Computed values

Ti3VCN3 [Pmm2] by GGA-PBEsol -> density of states within about 0.2 eV of the Fermi energy 0.427 states/eV per atom, Hill-averaged shear modulus GH 205.8 GPa, VRH Young's modulus 503.0 GPa, ν_VRH 0.222, polycrystalline P-wave velocity 10.13 km/s, polycrystalline shear wave velocity 6.055 km/s
alpha-NiS [P63/mmc] by HSEsol -> density of states within about 0.2 eV of the Fermi energy 0.472 states/eV per atom
Ca2PtPd [P4/mmm] by TM -> density of states within about 0.2 eV of the Fermi energy 0.294 states/eV per atom, mean Fermi speed 6.357 10⁵ m/s
BaSrCu [I4mm] by HISS -> density of states within about 0.2 eV of the Fermi energy 0.933 states/eV per atom, mean Fermi speed 3.925 10⁵ m/s
FePt (iron platinum) [P4/mmm, #123], on the lattice of TaPt by r²SCAN -> density of states within about 0.2 eV of the Fermi energy 0.695 states/eV per atom, mean Fermi speed 5.235 10⁵ m/s, spin polarization near the Fermi level -54.73 %, largest on-site spin moment 3.362 μ_B; vs experiment: FePt (P4/mmm): ordered moment 2.8 μB (for Fe, by neutron diffraction, on a bulk sample)
half-Heusler ErPtSb by PBEsol+SOC -> density of states within about 0.2 eV of the Fermi energy 2.425 states/eV per atom, largest on-site spin moment 2.495 μ_B, maximum absolute site-resolved orbital moment m_orb 3.296 μ_B
PdIn2SnBi [P3m1] by WC -> density of states within about 0.2 eV of the Fermi energy 0.465 states/eV per atom
TaPd₆Zn [P4/mmm, #123] by LDA -> density of states within about 0.2 eV of the Fermi energy 0.463 states/eV per atom
alpha-VIr, +2.4% uniaxial strain along [010] by HSE -> density of states within about 0.2 eV of the Fermi energy 0.156 states/eV per atom, mean Fermi speed 5.160 10⁵ m/s, strain energy 9.004 meV/atom, uniaxial stress σ (positive in tension) 8.758 GPa
Nb₅Mo [Cmmm, #65], -2.4% uniaxial strain along [010] by r2SCAN+SOC -> density of states within about 0.2 eV of the Fermi energy 1.200 states/eV per atom
FeRh₂In [P4/mmm, #123] by r²SCAN -> density of states within about 0.2 eV of the Fermi energy 0.568 states/eV per atom, mean Fermi speed 3.425 10⁵ m/s, spin polarization near the Fermi level -42.98 %, largest on-site spin moment 3.483 μ_B
CaLaPt₂As₂ [P-3m1, #164] by HSE -> density of states within about 0.2 eV of the Fermi energy 0.184 states/eV per atom
GeSSe [P3m1, #156] by rVV10 -> density of states within about 0.2 eV of the Fermi energy 0.232 states/eV per atom, Hill-averaged shear modulus GH 17.64 GPa, VRH Young's modulus 45.98 GPa, elastic tensor component C11 108.8 GPa, elastic tensor component C12 44.91 GPa, elastic tensor component C13 18.45 GPa
YCo4Ga [F-43m] by LDA (VWN) -> density of states within about 0.2 eV of the Fermi energy 1.509 states/eV per atom, spin polarization near the Fermi level -61.04 %, largest on-site spin moment 1.138 μ_B; vs experiment: YCo4Ga (alloy, P6/mmm): ordered moment 1.6 μB (for Co, 2 K, powder neutron diffraction)
HfZr₄Ga [P4/mmm, #123] by WC -> density of states within about 0.2 eV of the Fermi energy 1.156 states/eV per atom
TiNi2Si2 [I4/mmm] by BLYP -> density of states within about 0.2 eV of the Fermi energy 0.812 states/eV per atom
Ti2Ge [P-62m] by LAK -> density of states within about 0.2 eV of the Fermi energy 0.534 states/eV per atom
TiPdNiGa [F-43m, #216] by HSE -> density of states within about 0.2 eV of the Fermi energy 0.576 states/eV per atom, mean Fermi speed 4.252 10⁵ m/s
1T-tantalum(IV) selenide [P-3m1, #164], +1% uniaxial strain along [1-100] by LDA -> density of states within about 0.2 eV of the Fermi energy 0.479 states/eV per atom, mean Fermi speed 5.811 10⁵ m/s, strain energy 0.868 meV/atom, uniaxial stress σ (positive in tension) 1.410 GPa
Si₅CGe₄ [I-4m2, #119] by LDA+SOC -> density of states within about 0.2 eV of the Fermi energy 0.065 states/eV per atom
Ti2Rh [I4/mmm], -1% biaxial strain in the (100) plane by GGA-PBEsol -> density of states within about 0.2 eV of the Fermi energy 0.482 states/eV per atom, mean Fermi speed 4.070 10⁵ m/s, strain energy 2.798 meV/atom, average in-plane stress (tensile positive) -2.985 GPa
Hf₂VMo₂ [R-3m, #166] by GGA-PBEsol -> density of states within about 0.2 eV of the Fermi energy 1.100 states/eV per atom, Hill-averaged shear modulus GH 50.81 GPa, VRH Young's modulus 138.0 GPa, elastic tensor component C11 218.9 GPa, elastic tensor component C12 127.3 GPa, elastic tensor component C13 125.7 GPa
Nb3W5 [P4/mmm] by r²SCAN -> density of states within about 0.2 eV of the Fermi energy 0.464 states/eV per atom
CdNbPd₂ [P4/mmm, #123] by HSE -> density of states within about 0.2 eV of the Fermi energy 0.386 states/eV per atom, mean Fermi speed 6.472 10⁵ m/s, Hill-averaged shear modulus GH 62.69 GPa, VRH Young's modulus 165.7 GPa, elastic tensor component C11 266.1 GPa, elastic tensor component C12 81.06 GPa